Formula & Symmetry & Case & Theory & V/N [Å^3/atom] & lab value \\
\hline
trigonal Bi5 Sb1 Te6 & No. 156 & - & GFN1-xTB (tight binding) & 30.3 & - \\
orthorhombic ordered WS$_{0.5}$Se$_{1.5}$ & No. 31 & - & PBE+D3(BJ) & 19.3 & - \\
calcite-type aluminum orthoborate & - & +1.5% isotropic strain within the (0001) plane & vdW-DF-C09 & 8.2 & unstrained AlBO3 (R-3c): volume = 7.91 Å³/atom (diffraction) \\
tetragonal Ga1 N1 O2 Sr1 & No. 123 & - & PBE & 12.7 & - \\